DFT results

Calculations on rhombohedral Au1 O2 Sc1 [R-3m] with SevenNet-0 (machine-learned potential) yield a lowest optical-branch frequency at the BZ center (negative for an imaginary mode) of 93.72 cm-1.

Calculations on cubic Ba2 Mn1 O6 Te1 [Fm-3m] (+0.75% biaxial strain in the (001) plane) with PBE0 (remark: not the ground state) yield a maximum local spin moment of 4.422 μ_B, a strain energy of 0.916 meV/atom and a mean in-plane normal stress in the tension-positive convention of 1.386 GPa. Experiment gives unstrained Ba2 Mn1 O6 Te1 (Fm-3m) an ordered moment of 4.34 μB (for Mn, 2.1 K, neutron powder diffraction).

With PBEsol, we obtain for hexagonal Ac1 Rb1 Te2 [P63/mmc] a low-frequency dielectric constant of 11.9.

With r2SCAN+D4, we obtain for orthorhombic Be1 Hg1 S3 Zn1 [Imm2] (+1.5% biaxial strain in the (100) plane, other dimensions held) a strain energy of 4.992 meV/atom and a mean in-plane normal stress in the tension-positive convention of 2.671 GPa.